DFT results

Within PBEsol, MgS2Te2Zn3 (No. 38) (remark: without LO-TO splitting) is found to have a highest Γ-point phonon frequency of 333 cm⁻¹. NaSrTeI (R3m) was studied in PBEsol, where its Debye temperature from elastic constants equals 152.9 K. When unstrained In2O3 (bixbyite, Ia-3) is measured, the band gap is 2.9 eV. Within LDA, In2O3 (No. 148) (+2.25% shear strain between [11-20] and [1-100]) is found to have a calculated bandgap of 1.13 eV. Within PBEsol, Al2Ga3Lu (No. 164) is found to have a C33 of 145.9 GPa, a C44 of 50.70 GPa, an intraband plasma frequency ωp (E ∥ c) of 3.667 eV, a (ρλ)_ab of 19.46 10⁻¹⁶ Ω m², a Voigt-Reuss-Hill Poisson ratio ν_VRH of 0.254 and a speed of sound (longitudinal, polycrystalline) of 4.524 km s⁻¹. Al2As3In6Sb5 (No. 8) was studied in r2SCAN, where its density equals 5.274 g cm⁻³, its nearest-neighbor distance averaged over all atoms equals 2.651 Å, its lattice constant a equals 14.68 Å, its b lattice parameter equals 4.454 Å, its c lattice constant equals 15.41 Å and its angle between the a and c axes of the conventional cell equals 99.85 deg. Within r2SCAN, Al3AsInP2Sb (No. 38) is found to have a cell volume per atom of 24.4 Å^3/atom. Within SevenNet-l3i5 (machine-learned potential), BaO3Sb (No. 148) is found to have a cell volume per atom of 15.8 Å^3/atom. RbHgBiBr5Cl (P1) was studied in r2SCAN, where its formation enthalpy equals -1.15 eV per atom. Within HSE06, HfPt6Si4 (No. 187) is found to have a formation enthalpy of -0.90 eV per atom. TaVPt6 (Cmmm) (+1.6% biaxial strain in the (001) plane) was studied in HSE12s, where its cell volume per atom equals 15.5 Å^3/atom. Within PBEsol, MgN4Zr3 (No. 139) is found to have a formation enthalpy of -1.74 eV per atom. Au3Sn2Pb (R32) was studied in PBEsol, where its bulk modulus B0 equals 85 GPa. Within SCAN+rVV10, Ga4S3Se (No. 8) is found to have a formation enthalpy of -0.72 eV per atom. AlCTaTi (No. 186) was studied in r²SCAN+SOC, where its cell volume per atom equals 14.0 Å^3/atom. Within r2SCAN, Pd4Pt2Ge3 (Amm2) is found to have a formation enthalpy of -0.51 eV per atom. AgCu2Ti (No. 225) was studied in OFR2, where its cell volume per atom equals 13.8 Å^3/atom. NbW2MoB4 (Amm2) was studied in HSE06, where its density of states within about 0.2 eV of the Fermi energy equals 0.287 states/eV per atom. K2Ag2Cd2SeS3 (P1) was studied in r2SCAN, where its directional harmonic mean hole mass ⟨1/mh*⟩⁻¹ equals 1.010 m0 and its Γ-point frequency of the computational cell's topmost phonon branch equals 337.6 cm⁻¹. Within MS0, Au3GaSr2 (No. 25) is found to have a density of states within about 0.2 eV of the Fermi energy of 0.491 states/eV per atom. Within r2SCAN, BaN2Si (No. 122) (+2.4% biaxial strain in the (110) plane) is found to have a static relative permittivity of 30.9. Within HSE06, Ta3Ti (No. 63) (remark: doubtful: it includes the strain energy of another functional's geometry) is found to have a formation enthalpy of 0.07 eV per atom. GeSi4Sn3 (No. 160) (-2% biaxial strain in the (0001) plane) was studied in PET-OMAD-S (machine-learned potential), where its lowest optical phonon frequency at Γ (imaginary shown as negative) equals 36.72 cm⁻¹. Within PBEsol0, Cs2MoOF5 (I4mm) (-1.2% biaxial strain in the (001) plane) is found to have a calculated bandgap of 3.99 eV. As measured, unstrained BeSe (F-43m) has a band gap of 4.0 eV. Within AM05, zincblende BeSe (No. 216) (+2.4% biaxial strain in the (111) plane) is found to have a calculated bandgap of 2.47 eV. SrMg2F6 (P-31m) was studied in vdW-DF3-opt2 (remark: without LO-TO splitting), where its highest Γ-point phonon frequency equals 459 cm⁻¹. Within PET-OMat-S (machine-learned potential), AlNiRuZr (No. 216) is found to have a Hill shear modulus of 41.48 GPa, a Hill Young's modulus EH of 114.9 GPa, a C11 of 191.7 GPa, a C12 of 155.1 GPa, a C44 of 71.07 GPa and a Voigt-Reuss-Hill Poisson ratio ν_VRH of 0.386. CuSbTe (No. 31) was studied in N12, where its cell volume per atom equals 23.0 Å^3/atom. YRhSe (F-43m) was studied in HSE12, where its calculated min. direct gap equals 0.265 eV. Ag2Hf (No. 191) was studied in LDA, where its density of states within about 0.2 eV of the Fermi energy equals 0.574 states/eV per atom and its Fermi velocity averaged over the Fermi surface equals 5.491 10⁵ m/s. Within PBEsol, BrCa4HN2 (No. 166) is found to have a cell volume per atom of 17.7 Å^3/atom. Within rVV10, F2NiO2 (No. 2) (on the lattice of PdO2F2) is found to have a calculated bandgap of 0.46 eV. In experiments on AlN (F-43m), the smallest direct gap is 5.93 eV (film, spectroscopic ellipsometry). Within HSE06, AlN (P42/mnm) is found to have a calculated min. direct gap of 5.250 eV.